Calculated properties

Calculations on WMoRu2 [I4/mmm] with r²SCAN yield a formation energy of 0.08 eV atom⁻¹.
Calculations on ordered Mg$_{0.25}$Hg$_{0.25}$Zn$_{0.25}$Cd$_{0.25}$Te [Cm] with HSE yield a formation energy of -0.62 eV atom⁻¹.
With MACE-MPA-0 (machine-learned potential), we obtain for Pt6 Sb1 Y1 [P4/mmm] a min. optical phonon freq. at Γ (imag. as negative) of 62.65 cm^-1.
Calculations on B1 W2 [I4/mcm] (uniaxially strained by +3% along [100]) with PET-OMAD-S (machine-learned potential) yield an atomic volume of 12.3 Å3/atom. As measured, unstrained B1 W2 (I4/mcm) has a volume of 12.26 Å³/atom (diffraction).
With LDA, we obtain for ordered GaAs$_{0.25}$Sb$_{0.75}$ [R3m] a theoretical energy gap of 0.00 eV. In experiments on GaAs0.25Sb0.75 (alloy, F-43m), the band gap is 0.68 eV (polycrystal, 300 K, optical).
With r²SCAN, we obtain for Ge1 S6 Si2 [Fdd2] a density of 2.265 g/cc, a nearest-neighbor distance averaged over all atoms of 2.146 Å, an a of 10.80 Å, a b-axis length of 22.41 Å, a mean interatomic distance between germanium and its 4 nearest neighbouring atoms of 2.232 Å and a mean interatomic distance between silicon and its 4 nearest neighbouring atoms of 2.139 Å.
With GGA-PBEsol, we obtain for Li4CdN2 [R-3m] a B$_{0}$ of 66 GPa.
Calculations on ordered Mg$_{0.5}$Zn$_{0.5}$Se [R3m] ((0001) biaxial strain, ε = +3%) with PET-OMat-S (machine-learned potential) yield an isotropic average of the lattice thermal conductivity tensor at 300 K of 7.368 W m-1 K-1, an in-plane (⊥ c) lattice thermal conductivity at 300 K of 7.538 W m-1 K-1, a lattice contribution to the c-axis thermal conductivity at 300 K of 7.028 W m-1 K-1 and a direction-averaged lattice contribution to the thermal conductivity at 300 K with every element isotopically pure of 7.613 W m-1 K-1.
With rev-vdW-DF2, we obtain for Hf1 Se2 [R-3m] a theoretical E$_{g}$ (direct) of 1.436 eV. In experiments on Hf1 Se2 (1T, P-3m1), the smallest direct gap is 2.02 eV (reflectivity).
With GGA-PBEsol, we obtain for Na2 P1 Rb1 [Fm-3m] (remark: doubtful: two programs disagree under PBEsol) a Poisson's ratio (Voigt–Reuss–Hill average) of 0.304, a longitudinal wave speed c$_{L}$ in a polycrystal of 3.731 km/s, a S-wave velocity of the polycrystalline material of 1.980 km/s and a Θ$_{D}$ (elastic) of 226.9 K.
With GGA-PBEsol, we obtain for Au2 Ba1 O4 [I4$_{1}$/a] (uniaxially strained by +1.2% along [001]) (remark: without LO-TO splitting) a highest optical phonon frequency at Γ of 611 cm^-1.
With SevenNet-0 (machine-learned potential), we obtain for RbAgPbF6 [P312] a Hill-averaged shear modulus G$_{H}$ of 5.65 GPa, a VRH Young's modulus of 15.19 GPa, a single-crystal elastic constant C11 of 34.65 GPa, a single-crystal elastic constant C12 of 23.96 GPa, a single-crystal elastic constant C13 of 12.71 GPa and a single-crystal elastic constant C33 of 12.55 GPa.